First-principles data

Compound  Space group  Case  Functional  Remark  Result  experimental value
ZnInAlO4  Cmcm  (010) surface  DFT (r2SCAN)  -  surface energy γ 1.3 J/m^2  -
ScIn₈As₇F₄₈  R-3  -  DFT (r2SCAN)  -  formation energy per atom -2.4 eV per atom  -
La₃LiGe₃  C2/m  -  DFT (r2SCAN)  -  K0 60 GPa  -
perovskite RuYO₃  -  hydrogen interstitial defect  DFT (r2SCAN)  -  H binding energy (one added atom) -0.97 eV; volume occupied by a single inserted H atom 2.9 Å3; Δμ_tot of the cell upon incorporation of a single H atom 1 μ_B  -
MnRhGe  Ima2  -  DFT (r2SCAN)  -  vF (rms) 3.16 10⁵ m/s; plasma frequency ωp along a 3.22 eV; intraband plasma frequency for b-axis polarisation 2.09 eV; plasma frequency ωp along c 2.30 eV  -
VZn₇Hg₈O₁₆  C2/m  -  r²SCANh  -  calculated band gap 0.0 eV  -
rhombohedral FeBiO₃  -  -  DFT (r2SCAN)  -  average volume per atom 12 Å3/atom  volume = 12.47 Å³/atom (295 K, diffraction)
fcc Ni(111) slab  -  spin polarisation off  DFT (r2SCAN)  -  work function φ 5.2 eV  work function = 5.22 eV (fcc, single crystal, (111) face, thermionic emission)
U₂K₂O₇  P2₁/c  -  DFT (r2SCAN)  -  formation energy per atom -3.1 eV per atom  U2K2O7 (R-3m): formation enthalpy = -3250.5 kJ/mol, or -3.0627 eV/atom (298.15 K, solution calorimetry)
Ru₂W  Cmcm  -  DFT (r2SCAN)  -  crystallographic density Dx 14.95 g/cm3; formation energy ΔEcp relative to the most competing phases 102 meV per atom; cohesive energy per atom 6.79 eV per atom; electronic density of states at the Fermi level N(EF) 0.94 per eV per atom  -
ReLa₁₆O₁₆Se₃S₈(20-1) slab  Cm  -  DFT (r2SCAN)  may be polar  surface energy γ 0.7 J/m^2  -
Ag₄Sr₃Ge₄  Immm  -  DFT (r2SCAN)  -  formation energy per atom -0.4 eV per atom  -
TiBe₁₅S₁₆  I-43m  -  DFT (r2SCAN)  the magnetic order is undecided  maximum on-site magnetic moment 1.34 μ_B; magnetization 0.05 T; E(lowest non-FM order) − E(FM) -1 meV per magnetic atom  -
Ti₆N  P-31m  spin polarisation off  DFT (r2SCAN)  -  average volume per atom 15 Å3/atom  -
ordered Ge₀.₁₂₅Si₀.₈₇₅  R3m  -  hybrid DFT (HSE06)  -  formation energy per atom 0.0 eV per atom  -
Ni₇Si₁₆As(110) slab  Fm-3m  spin polarisation off  DFT (r2SCAN)  -  surface energy γ 0.9 J/m^2  -